Computed values

Crystal & Symmetry & Case & Theory & Remark & Mean atomic volume [A^3/atom] & lab value \\
\hline
Re2S2TeSe & Imm2 & - & DFT-PBEsol & - & 19.7 & - \\
SiSe2 & C2/c & - & DFT (LDA) & doubtful: it relaxed to a cell whose proportions differ from the given one's by over 8% & 26.0 & SiSe2 (Ibam): volume = 28.25 Å³/atom (diffraction) \\
ordered In0.5Ga0.5Se & R3m & - & DFT (LDA) & - & 21.5 & - \\
Li3VS2Se2 & Cmm2 & - & PET-MAD-S 1.6 (machine-learned potential) & - & 27.2 & - \\
ZnIn3PSe4 & P1 & - & DFT (r2SCAN) & - & 27.3 & - \\
NbMo2Pt & P42/mmc & - & DFT-PBEsol & - & 15.7 & - \\
YScAl2N4 & C2/m & - & PET-OMat-S+D3(BJ) (machine-learned potential) & - & 10.5 & - \\
In2AlAs3 & P-3m1 & - & WC & - & 21.1 & - \\
Fe & Fm-3m & at 2.5 GPa & TPSS & doubtful & 9.9 & Fe (Fm-3m) at ambient pressure: volume = 11.58 Å³/atom (diffraction) \\
Mn3SnGe2 & P6/mmm & - & optB86b-vdW & - & 15.7 & - \\
Sn2AsS & R-3m & uniaxial [11-20] strain of -2.4% & PET-OMat-S (machine-learned potential) & - & 24.2 & - \\
FePd5 & P-62m & - & EAM (force field) & - & 14.3 & - \\